Computed values

β-Si$_{3}$N$_{4}$, initial symmetry P63/m / PBE / average volume per atom 10.6 Å³ per atom [experiment: volume = 10.39 Å³/atom (200 K, diffraction)]
orthorhombic ordered Sn$_{0.5}$Si$_{0.5}$O$_{2}$ [Pmn2$_{1}$, orthorhombic], biaxially strained by +1% in the (001) plane, cell otherwise fixed / HSE06@PBE / calculated VBM–CBM gap 3.29 eV
tetragonal TaInAg$_{2}$O$_{5}$ [P4mm, tetragonal] / PBE / average volume per atom 15.0 Å³ per atom
Ti3Ta3Al2C4 [P-3m1] / PET-MAD-S 1.6 (machine-learned potential) / average volume per atom 12.9 Å³ per atom
Sn2GePb2 [Imm2] / r2SCAN / E$_{f}$ 0.15 eV per atom
TiOCl [Pmmn] / r2SCAN+D3(BJ) / average volume per atom 16.1 Å³ per atom [experiment: volume = 17.06 Å³/atom (diffraction)]
orthorhombic VCrO$_{4}$ [Cmcm, orthorhombic] / r2SCAN / calculated VBM–CBM gap 1.43 eV [experiment: optical gap = 2.62 eV (from a Tauc plot for direct transitions, at room temperature, by optical absorption, on a pressed polycrystalline pellet)]
trigonal InBNSb [P3m1, trigonal], in the InBNAs lattice / r2SCAN / calculated VBM–CBM gap 0.00 eV
trigonal ordered In$_{0.5}$Ga$_{0.5}$Sb [P3m1, trigonal], -1% (0001) biaxial strain / PBEsol (remark: without LO-TO splitting) / top zone-centre optical mode 207 cm^-1
tetragonal SnHfPb$_{2}$O$_{6}$ [I4mm, tetragonal] / PBEsol+U / CBM effective mass 0.31 m_0
calcite-type AlBO$_{3}$, -3% (0001) biaxial strain / HSE06@PBE / calculated VBM–CBM gap 8.06 eV
tetragonal ordered Sc$_{0.5}$Al$_{0.5}$N [P4/mmm, tetragonal] / PET-OMat-S (machine-learned potential) / B$_{0}$ 209 GPa
TiO2 [Pnma], +1.5% shear strain between [100] and [001] / PET-OMat-S (machine-learned potential) / energy relative to the unstrained structure 0.278 meV atom⁻¹ / shear stress component 0.322 GPa
cubic diamond (C), 3 GPa / GFN1-xTB (tight binding) / calculated min. direct gap 6.061 eV [experiment: C (diamond, Fd-3m) at ambient pressure: smallest direct gap = 7.0 eV (approximate, optical spectrum threshold)]
orthorhombic Ba$_{2}$OCl$_{2}$ [Cmmm, orthorhombic] / PBE / total (electronic + ionic) dielectric constant 13.0
rhombohedral ordered Sn$_{0.4375}$Si$_{0.5625}$ [R3m, rhombohedral], -1.5% (0001) biaxial strain / GFN1-xTB (tight binding) / energy relative to the unstrained structure 3.279 meV atom⁻¹ / mean in-plane normal stress in the tension-positive convention -1.385 GPa
rhombohedral ordered W$_{0.5}$Mo$_{0.5}$ [R3, rhombohedral], -2.4% (10-10) biaxial strain / AM05 / N(E) within ~0.2 eV of E$_{F}$ 0.515 states/eV per atom
orthorhombic MoW$_{2}$O$_{9}$ [Cmmm, orthorhombic] / HSE06@PBE / calculated VBM–CBM gap 1.86 eV
tetragonal GaIn$_{3}$Sc$_{2}$N$_{6}$ [P4mm, tetragonal], +2.4% axial strain along [001] at fixed cross-section / PBE / energy relative to the unstrained structure 4.625 meV atom⁻¹ / axial stress under uniaxial loading (tensile positive) 5.019 GPa
HfZrGe2O8 [P-4m2] / PBEsol / Hill shear modulus 57.66 GPa / isotropic Young's modulus in the Voigt–Reuss–Hill (VRH) scheme 156.6 GPa / c$_{11}$ 318.9 GPa / c$_{12}$ 101.7 GPa / c$_{13}$ 138.9 GPa
MgZnO2 [Cmmm], -0.8% biaxial strain in the (001) plane / PBE / energy relative to the unstrained structure 0.664 meV atom⁻¹ / mean in-plane normal stress in the tension-positive convention -1.043 GPa
Al2CS [R3m], +1% uniaxial strain along [1-100], other dimensions held / HSE06@PBE / calculated min. direct gap 2.735 eV
rhombohedral AlGa$_{5}$N$_{6}$ [R3, rhombohedral] / r2SCAN+rVV10 / average volume per atom 11.2 Å³ per atom
monoclinic ordered NbAs$_{0.5}$P$_{0.5}$ [Pc, monoclinic], -1.5% (001) biaxial strain / PBEsol / average volume per atom 16.1 Å³ per atom
hexagonal MoNiP$_{2}$ [P6$_{3}$/mmc, hexagonal], ε_[0001] = -1.2%, uniaxial / MACE-MPA-0 (machine-learned potential) / energy relative to the unstrained structure 1.536 meV atom⁻¹ / axial stress under uniaxial loading (tensile positive) -3.103 GPa
trigonal SnTiSe$_{4}$ [P3m1, trigonal] / PBE+D3(BJ) / Hill shear modulus 19.02 GPa / isotropic Young's modulus in the Voigt–Reuss–Hill (VRH) scheme 48.31 GPa / c$_{11}$ 107.0 GPa / c$_{12}$ 28.09 GPa / c$_{13}$ 14.35 GPa / c$_{33}$ 35.61 GPa
rhombohedral ordered Sc$_{0.5}$In$_{0.5}$N [R-3m, rhombohedral], +0.8% (0001) biaxial strain / PBEsol / lattice parameter a 3.274 angstrom / length of lattice vector c 15.48 angstrom / theoretical density 6.508 g/cm³ / nearest-neighbor distance averaged over all atoms 2.270 angstrom / minimum first-shell distance around In 2.328 angstrom / first-shell In bond distance (max.) 2.328 angstrom
In2Ga3AlN6 [Cm], -3% biaxial strain in the (001) plane / PBEsol / first-shell Ga bond distance (max.) 1.978 angstrom / (001) out-of-plane strain 2.375 %
cubic AlAgCoIr [F-43m, cubic], in the IrCoNiAl lattice / PBE / net spin moment 0.27 Bohr magnetons per atom
tetragonal ZrCo$_{2}$Si$_{2}$ [I4/mmm, tetragonal] / LDA / N(E) within ~0.2 eV of E$_{F}$ 0.519 states/eV per atom
cubic SnMn$_{2}$W [Fm-3m, cubic], biaxially strained by +3.6% in the (001) plane, cell otherwise fixed / PET-MAD-S 1.6 (machine-learned potential) / energy relative to the unstrained structure 53.71 meV atom⁻¹ / mean in-plane normal stress in the tension-positive convention 16.35 GPa
cubic In$_{3}$SrKP$_{4}$ [P-43m, cubic] / PBEsol / average volume per atom 29.4 Å³ per atom